Simulation summary

* TaRhS4, sheet: LDA E_vac − E_CBM 5.67 eV
* SnCdSe₂ [R3m, rhombohedral]: PBEsol density ρ 5.018 g/cc, mean nearest-neighbour (NN) spacing 2.693 Å, unit-cell parameter a 4.263 Å, lattice constant c 24.54 Å, ⟨d⟩ from the Sn site to its 4 NNs 2.918 Å
* SrZrPd4Si4 [P4mm]: MACE-MPA-0 (machine-learned potential) (remark: without LO-TO splitting) ω_max(Γ) 357 cm⁻¹
* NaAgSe [P4/nmm, tetragonal]: PBEsol V/N 21.2 A^3/atom
* W₂PtNi [Pmmm, orthorhombic]: RPBE (remark: doubtful: it includes the strain energy of another functional's geometry) E_f -0.05 eV per atom
* BaPbZr₂O₆ [Pmm2, orthorhombic]: AM05 (remark: doubtful) hole effective mass (harmonic mean over directions) 1.753 m_0
* spinel Y₂CdS₄ [Fd3̄m, cubic], -0.5% equibiaxial strain in (001): LDA hole effective mass (harmonic mean over directions) 0.460 m_0, energy relative to the unstrained structure 0.214 meV per atom, direction-averaged in-plane stress σip (positive for tension) -0.306 GPa
* β-Pt₂Si: MACE-MPA-0 (machine-learned potential) E_f -0.62 eV per atom; vs expt.: Pt2Si (I4/mmm): formation enthalpy = -213 kJ/mol, or -0.737 eV/atom (298 K)
* InB₇N₈ [Amm2, orthorhombic], at a pressure of 1 GPa: rev-vdW-DF2 V/N 9.5 A^3/atom
* Au [Fm3̄m, cubic]: PBEsol V/N 17.3 A^3/atom; vs expt.: volume = 16.88 Å³/atom (293 K, diffraction)
* InTe [Pm3̄m, cubic]: LDA V/N 27.2 A^3/atom; vs expt.: InTe (Fm-3m): volume = 29.22 Å³/atom (diffraction)
* ordered Sn₀.₅Ge₀.₅Si₂N₄ [Pm, monoclinic], +2.4% equibiaxial strain in (001): PBE maximum first-shell bond length around tin 2.045 Å, strain perpendicular to the (001) plane -1.793 %